First-principles data

DFT-HSE06 gives rhombohedral Mg2Zn5STe6 (space group No. 160) a computed minimum vertical band gap of 1.434 eV.

LC-ωPBE gives trigonal KScS2 (space group No. 164) a computed minimum vertical band gap of 8.402 eV.

HSE06+D3(BJ) predicts that monoclinic ZrS3 (space group No. 11) (-3.6% biaxial strain in the (001) plane) has a computed minimum vertical band gap of 1.529 eV. In experiments on unstrained ZrS3 (ZrSe3 type, P21/m), the smallest direct gap is 2.57 eV (single crystal, E perpendicular to b, optical absorption).

DFT-PBEsol predicts that Na2SrSnS4 (space group I-42m) has a computed minimum vertical band gap of 2.420 eV. In the lab, Na2SrSnS4 (trigonal, R3c) shows a band gap of 3.12 eV.

r2SCAN0 predicts that 4H-SiC has a computed minimum vertical band gap of 5.405 eV. Measurements on SiC (3C, F-43m) find a smallest direct gap of 6.0 eV (298 K).

PBE0 gives orthorhombic LaInOSe2 (space group No. 39) a computed minimum vertical band gap of 2.681 eV.

DFT-HSE06 gives GaAl2BP4 (space group R3m) (-1.2% biaxial strain in the (0001) plane) a computed minimum vertical band gap of 1.899 eV.

r2SCAN+D3(BJ) gives triclinic LiC2HO2 (space group No. 2) a computed minimum vertical band gap of 3.729 eV.

HSE06+D3(BJ) predicts that TiS3 (space group Cmcm) (+1.5% biaxial strain in the (010) plane) has a computed minimum vertical band gap of 0.997 eV, a strain energy Es of 3.658 meV per atom and a ⟨σ∥⟩ (tension positive) of 2.576 GPa. Experiment gives unstrained TiS3 (P21/m) a band gap of 0.9 eV (77 K, photocurrent spectroscopy).

DD-RSH-CAM predicts that hexagonal KHgBiF6 (space group No. 174) has a computed minimum vertical band gap of 7.360 eV.

BLYP gives MgZn3Se4 (space group P3m1) a computed minimum vertical band gap of 1.124 eV.

DFT-HSE06 predicts that CsRbAg2Se2 (space group P4mm) (on the lattice of CsRbNa2Se2) has a computed minimum vertical band gap of 1.517 eV.

SCAN0 gives monoclinic Pb2Ti3O8 (space group No. 12) (+1.5% biaxial strain in the (010) plane) a computed minimum vertical band gap of 4.180 eV.

GLLB-SC predicts that cubic GeC2N4 (space group No. 224) has a computed minimum vertical band gap of 7.382 eV.

DFT-HSE06 predicts that Mg4ZnCdAs4 (space group Cm) has a computed minimum vertical band gap of 1.259 eV.

M06 predicts that rhombohedral Ga2Al3PSb4 (space group No. 160) (+4.5% shear strain between [0001] and [11-20]) has a computed minimum vertical band gap of 1.105 eV.

DFT-r2SCAN gives tetragonal MgCd2HgS4 (space group No. 121) a computed minimum vertical band gap of 1.612 eV.

DFT-HSE06 gives monoclinic Ga5P3As2 (space group No. 8) (at 1 GPa) a computed minimum vertical band gap of 2.335 eV. Measurements on GaP0.6As0.4 (alloy, F-43m) find a smallest direct gap of 2.16 eV (polycrystal, 1e+17 carriers per cm³, 300 K, electroreflectance).

DFT-PBEsol gives alpha-quartz SiO2 (space group P3221) (+2.25% shear strain between [1-100] and [0001]) a computed minimum vertical band gap of 6.005 eV. Experimentally, unstrained SiO2 (P42/mnm) has an optical gap of 8.75 eV (single crystal, 290 K, optical absorption threshold).

DFT-PBEsol gives GeSi3 (space group P-3m1) a computed minimum vertical band gap of 0.617 eV.

DFT-HSE06 gives CsAgTe (space group P63/mmc) a computed minimum vertical band gap of 1.364 eV.

DD-r2SCANH gives tetragonal ZnO (space group No. 108) (-1.5% biaxial strain in the (110) plane) a computed minimum vertical band gap of 3.316 eV. As measured, unstrained ZnO (wurtzite, P63mc) has a band gap of 3.37 eV (bulk).

DFT-HSE06 predicts that rhombohedral Ag3SbSe3 (space group No. 161) has a computed minimum vertical band gap of 2.124 eV and a reciprocal of the direction-averaged inverse hole effective mass of 0.408 m_0.

TASK gives triclinic H3F2 (space group No. 1) (at 3 GPa) a computed minimum vertical band gap of 12.49 eV.